## ordered W0.5Mo0.5S0.25Te1.75 in Pm, under uniaxial strain of -2% in the [100] direction
HSE06@PBE results
calculated smallest direct gap: 1.264 eV

## CuNaH2Se2 in Pccm
DFT-PBE results
calculated smallest direct gap: 1.133 eV

## ordered Sn0.375Si0.625 in Cmm2
SCAN results
remark: doubtful: the gap is so narrow that the bands may be crossed or inverted
calculated smallest direct gap: 0.034 eV

## ordered W0.5Mo0.5Te2, two-dimensional (2D) nanosheet
rSCAN results
calculated smallest direct gap: 1.275 eV

## ordered Sn0.75Ge0.25O2 in Cmmm
DFT-PBE results
remark: doubtful
calculated smallest direct gap: 0.583 eV

## ordered Mg0.5Zn0.5O in P-6m2, under biaxial strain of -1.5% in the (10-10) plane, other dimensions fixed
HSE06@PBE results
calculated smallest direct gap: 3.956 eV
measured: Mg0.5Zn0.5O (alloy, P63mc): band gap = 4.5 eV (film)

## β-SrCN2 in R-3m
GW (G₀W₀@PBE) results
calculated smallest direct gap: 5.932 eV

## YAlPAs in R3m, on the lattice of InAlPAs
DFT-PBE results
calculated smallest direct gap: 1.630 eV

## Ga2InPAs2 in Imm2, -1% (001) biaxial strain
HSE06@PBE results
calculated smallest direct gap: 1.107 eV

## cadmium thiogallate in Fd-3m, under uniaxial strain of -1.2% in the [001] direction
mBJ results
calculated smallest direct gap: 2.856 eV
measured: unstrained CdGa2S4 (I-4): smallest direct gap = 3.44 eV (direct, optical absorption)

## Ge6SSe3Te2 in C2/m
hybrid DFT (HSE06) results
calculated smallest direct gap: 0.251 eV

## Sc2InBN4 in P2/m
DFT-PBEsol results
calculated smallest direct gap: 1.173 eV